Simulation summary

r2SCAN meta-GGA gives CaH2 (Fm-3m) (+1% biaxial strain in the (001) plane) an average volume per atom of 13 Å³ per atom. Measurements on unstrained CaH2 (Pnma) find a volume of 11.98 Å³/atom (diffraction).
r2SCAN meta-GGA gives InGa6P7 (I-4m2) ((110) biaxial strain, ε_∥ = +2%, ε_⊥ = 0) a theoretical bandgap energy of 1.6 eV.